First-principles data

## ordered Al₀.₅Sc₀.₅N (No. 12)
PBEsol results
volume: 10 Å³ per atom

## HfRhSi (No. 189)
LAK results
volume: 16 Å³ per atom

## ordered Cd₀.₅Zn₀.₅Se (No. 156), (0001)-plane biaxial strain: -0.5%
PET-MAD-S 1.6 (machine-learned potential) results
volume: 26 Å³ per atom

## Hg₆SSe₅ (No. 8)
PET-OMAD-S+D3(BJ) (machine-learned potential) results
volume: 27 Å³ per atom

## CrSb (No. 194), under 7.5 GPa pressure
MACE-MPA-0 (machine-learned potential) results
volume: 19 Å³ per atom
measured: CrSb (P63/mmc) at ambient pressure: volume 19.88 Å³/atom (diffraction)

## Pb₂ZrTiO₆ (No. 99)
LDA results
volume: 13 Å³ per atom

## W4Mo2Ir3Ag3 (Pm), -3% biaxial strain in the (001) plane
PET-OMAD-S (machine-learned potential) results
volume: 15 Å³ per atom

## In2NP (P-4m2)
RPBE results
volume: 22 Å³ per atom

## MgScAlO4 (R3m), at 2 GPa
PET-OMAD-S (machine-learned potential) results
volume: 11 Å³ per atom

## In₂ScAlO₆ (No. 123)
MACE-MPA-0 (machine-learned potential) results
volume: 12 Å³ per atom

## Ga₃NPAs (No. 156), (11-20)-plane biaxial strain: +1.2%
PET-OMat-S (machine-learned potential) results
volume: 19 Å³ per atom

## Ge2SnZrO6 (Fm-3m)
r2SCAN results
volume: 13 Å³ per atom

## corundum V2O3 (R-3c)
RPBE results
volume: 10 Å³ per atom
measured: volume 9.91 Å³/atom (diffraction)

## La₄O₃Se₃ (No. 10)
MACE-MPA-0 (machine-learned potential) results
volume: 23 Å³ per atom

## Ti4VN5 (R-3m), +0.75% biaxial strain in the (11-20) plane
PBEsol results
volume: 9 Å³ per atom

## TiCoSi (Pnma)
CHGNet 0.3.0 (machine-learned potential) results
volume: 13 Å³ per atom

## BN (No. 42)
GFN1-xTB (tight binding) results
volume: 9 Å³ per atom
measured: BN (F-43m): volume 5.91 Å³/atom (diffraction)

## ZrWC₂ (No. 187)
r2SCAN results
volume: 12 Å³ per atom

## VNbO₄ (No. 119)
LDA results
volume: 12 Å³ per atom

## ordered Ta₀.₅Nb₀.₅C (No. 174)
PBE results
volume: 12 Å³ per atom

## Mo₃ReS₈ (No. 187), under 1.5 GPa pressure
GFN1-xTB (tight binding) results
remark: doubtful: it relaxed to a cell whose proportions differ from the given one's by over 8%
volume: 17 Å³ per atom

## ordered GaAs₀.₆₂₅Sb₀.₃₇₅ (No. 8), +0.5% uniaxial deformation along [001]
PBE results
volume: 26 Å³ per atom

## Re₃B (No. 63), under 3 GPa pressure
PBE results
volume: 12 Å³ per atom
measured: Re3B (Cmcm) at ambient pressure: volume 12.21 Å³/atom (diffraction)

## D019 Fe₃Sn (No. 194), (0001)-plane biaxial strain: +0.5%
PET-OMat-S (machine-learned potential) results
volume: 14 Å³ per atom
measured: unstrained Fe3Sn (P63/mmc): volume 13.98 Å³/atom (diffraction)

## PtNiSi (No. 216)
AM05 results
volume: 14 Å³ per atom

## FePdPtNi (No. 47)
PBEsol results
volume: 13 Å³ per atom

## AuTl₃ (No. 223)
PBEsol results
volume: 25 Å³ per atom

## ordered W₀.₅Mo₀.₅O₃ (No. 38), under 4.5 GPa pressure
vdW-DF2 results
volume: 14 Å³ per atom

## SnCdSe₂ (No. 123)
r2SCAN results
volume: 25 Å³ per atom

## RuRhPtNi (No. 47)
vdW-DF-cx results
volume: 13 Å³ per atom

## ordered Sn₀.₅Ge₀.₅ (No. 24), (001)-plane biaxial strain: -2.4%
PBEsol results
volume: 28 Å³ per atom

## TaAs (No. 187)
revTPSS results
volume: 17 Å³ per atom